DFT results

Task: estimate the SevenNet-0 (machine-learned potential) result for ordered Cd0.5Zn0.5SnO3 in R3, rhombohedral (ε_biax = -0.5% in the (0001) plane).
Answer: ΔE vs. the undeformed cell 0.566 meV atom⁻¹ and half-trace of the in-plane stress tensor (compression negative) -1.416 GPa

Q: What does SevenNet-l3i5 (machine-learned potential) give for ScN in Fm-3m, cubic (using the TiN cell parameters)?
A: The G_VRH is 214.6 GPa, the aggregate Young's modulus Y (VRH) is 550.6 GPa, the C11 is 844.4 GPa, the C12 is 212.4 GPa, the C44 is 164.8 GPa and the Poisson's ratio (Voigt–Reuss–Hill average) is 0.283.

Q: What does PET-OMat-S (machine-learned potential) give for CsY2CAs in P4mm, tetragonal?
A: The cell volume per atom is 34.9 A^3/atom.

Q: What does GGA-PBEsol give for Hg2HfZrSi2 in P-3m1?
A: The cell volume per atom is 18.2 A^3/atom.

Q: What does DFT-LDA give for B2 ZrRu?
A: The density of electronic states g(E) within roughly 0.2 eV on either side of the Fermi level is 0.310 states/eV per atom and the avg. Fermi velocity v_F is 6.507 10⁵ m/s.

Task: estimate the GGA-PBEsol result for Pt2Si in I4/mmm (+0.5% biaxial strain in the (001) plane).
Answer: lattice parameter along the a axis 3.949 Å, c-axis lattice parameter 5.905 Å, crystal density 15.08 g/cm3, average distance from each atom to its closest neighbor 2.466 Å, shortest Pt nearest-neighbour distance 2.466 Å and longest Pt bond length in the first coordination shell 2.952 Å
Measurements on unstrained Pt2Si (I4/mmm) find a = 3.933, c = 5.91 Å and a density of 16.268 g/cm³ (X-ray).

Task: estimate the AM05 result for Ni3GaN in Pm-3m, cubic.
Answer: cell volume per atom 10.4 A^3/atom

Task: estimate the GGA-PBE result for ordered RbCl0.5Br0.5 in P4/mmm, tetragonal.
Answer: lowest zone-center optical phonon frequency (negative if imaginary) 39.10 cm-1, average high-frequency dielectric constant 2.704, static refractive index n(0) averaged over directions 1.644 and Δn (n_e − n_o) -0.006